Calculated properties

With HSE06, we obtain for NbRuCoPt in #47 (+1.5% (001) biaxial strain) a calculated band gap of 0.00 eV.
Calculations on In5AlP5Sb in #25 with MACE-MPA-0 (machine-learned potential) yield a volume of 26.9 Å³/atom.
With rev-vdW-DF2, we obtain for Mg2HfZrN4 in #10 (+2% (001) biaxial strain) a hole mass (harmonic mean over directions) of 0.498 m_e.
Calculations on NaTi2PbO6 in #15 with TASK yield a calculated band gap of 0.00 eV.
With MACE-MPA-0 (machine-learned potential), we obtain for La2Ni4ZnTl3 in #115 a formation energy of -0.15 eV/atom.
Calculations on C7H6ClNO2 in #2 (pressure: 6 GPa) with HSE06+D3 yield a lattice constant a of 3.404 Å, a lattice constant b of 5.245 Å, a lattice constant c of 16.21 Å, a density of 2.001 g/cm³, a mean distance to the nearest neighbour of 1.192 Å and a shortest distance from H to its first shell of neighbours of 1.075 Å. Experiment gives C7H6ClNO2 (P-1) a = 3.872, b = 5.807, c = 17.372 Å (single crystal, 293 K, single-crystal X-ray diffraction, on the paper's own axes).
With PBEsol, we obtain for MnVO4 in Cmmm (remark: doubtful) a density of states within about 0.2 eV of the Fermi level of 0.492 states/eV per atom, a spin polarisation near the Fermi level of -28.24 % and a largest spin moment on one atom of 2.588 μB.
Calculations on TlI-type SnS with HSEsol yield a calculated band gap of 0.51 eV. Experimentally, SnS (alpha-SnS, orthorhombic Pnma) has a band gap of 1.05 eV.
Calculations on CaRuO4 in #141 with PBEsol yield a hole mass (harmonic mean over directions) of 3.001 m_e and a largest spin moment on one atom of 0.976 μB.
Calculations on PtAg3 in #221 (under +1.2% shear between [001] and [110]) with PBEsol yield a calculated band gap of 0.00 eV.
With PBEsol, we obtain for Co3Si2 in P4/mmm a volume of 10.4 Å³/atom.
Calculations on SmCo2P2 in I4/mmm (+0.8% uniaxial strain along [001]) with PBEsol yield a density of states within about 0.2 eV of the Fermi level of 2.095 states/eV per atom, a spin polarisation near the Fermi level of 79.77 %, a largest spin moment on one atom of 5.310 μB, an energy relative to the unstrained cell of 0.357 meV/atom and a uniaxial stress, positive in tension of 0.766 GPa.
Calculations on CaPb2Te3 in #164 (constrained to the SrPb2Te3 lattice) with N12-SX yield a calculated band gap of 1.72 eV.
Calculations on HfAuCu4 in #216 with HSE12 yield a calculated band gap of 0.00 eV.
Calculations on TaMn2Ga in P4/mmm with RPA@PBEsol (remark: doubtful: it includes the strain energy of another functional's geometry) yield a formation energy of -0.23 eV/atom.
Calculations on Nb in #229 (under +5.4% shear between [110] and [001]) with PET-OMat-S (machine-learned potential) yield an energy relative to the unstrained cell of -0.508 meV/atom and a shear stress of 0.102 GPa.
With LDA, we obtain for Pt2NiPdTe8 in #2 (remark: doubtful: it includes the strain energy of another functional's geometry) a formation energy of -0.24 eV/atom.
Calculations on TaMoRuRh5 in Pmm2 with SevenNet-0 (machine-learned potential) (remark: without LO-TO splitting) yield a highest zone-center phonon frequency of 165 cm-1.
Calculations on Cr8Co in I4/mmm (+1.2% uniaxial strain along [100]) with PBEsol yield a volume of 11.2 Å³/atom.
With r2SCAN, we obtain for CaSiS3 in Pm-3m a density of states within about 0.2 eV of the Fermi level of 0.360 states/eV per atom, a shear modulus (Hill average) of 42.94 GPa, a Young's modulus (Hill average) of 108.8 GPa, an elastic constant C11 of 129.1 GPa, an elastic constant C12 of 52.27 GPa and an elastic constant C44 of 46.26 GPa.
Calculations on W4Ni3 in #191 with r2SCAN yield a density of 16.12 g/cm³, a mean distance to the nearest neighbour of 2.472 Å, a lattice constant a of 4.726 Å, a lattice constant c of 4.854 Å and a mean distance from the W site to its first shell of neighbours of 2.809 Å.
Calculations on Si9C7 in P3m1 (at 8 GPa) with rev-vdW-DF2 yield a volume of 10.8 Å³/atom.
With HSE06+D3, we obtain for C22H12S4 in #2 a lattice constant a of 5.973 Å, a lattice constant b of 7.992 Å, a lattice constant c of 18.13 Å, a density of 1.575 g/cm³, a mean distance to the nearest neighbour of 1.230 Å and a shortest distance from S to its first shell of neighbours of 1.730 Å. In experiments on it, a = 5.929, b = 7.85, c = 18.07 Å (single crystal, 93.2 K, single-crystal X-ray diffraction, on the paper's own axes).
Calculations on Pd2Co3Ni2 in R3m with SevenNet-0 (machine-learned potential) yield a lowest optical phonon at the zone centre (negative if imaginary) of 42.12 cm⁻¹.